| compound | space group | method | volume [Å³/atom] | observed |
|---|---|---|---|---|
| monoclinic GeIrS | P2_1/c | DFT (r2SCAN) | 16.7 | - |
| Ba3Ge2P4 | C2/c | r2SCAN+rVV10 | 28.5 | - |
| monoclinic NaAgFeBr5 | C2/c | r2SCAN+U+rVV10 | 29.8 | - |
| rhombohedral Mg2Co3As | R-3m | DFT (r2SCAN) | 13.6 | - |
| LiBaRu2O8 | C2/m | DFT (r2SCAN) | 15.6 | - |
| orthorhombic Al(SeH)Se | Pma2 | r2SCAN+rVV10 | 21.6 | - |
| orthorhombic Ni6OF11 | Amm2 | r2SCAN+U | 11.1 | - |
| monoclinic K2NHS2O6 | C2/c | DFT (r2SCAN) | 13.9 | volume = 13.85 Å³/atom (diffraction) |
| Y3Mg2TiS8 | R-3m | DFT (r2SCAN) | 23.5 | - |
| Ba2ScAlS5 | Cmc21 | r2SCAN+rVV10 | 24.8 | - |
| Pt6Zn5Ga | Immm | DFT (r2SCAN) | 14.2 | - |
| Y3Ni7B2 | R-3m | DFT (r2SCAN) | 13.1 | - |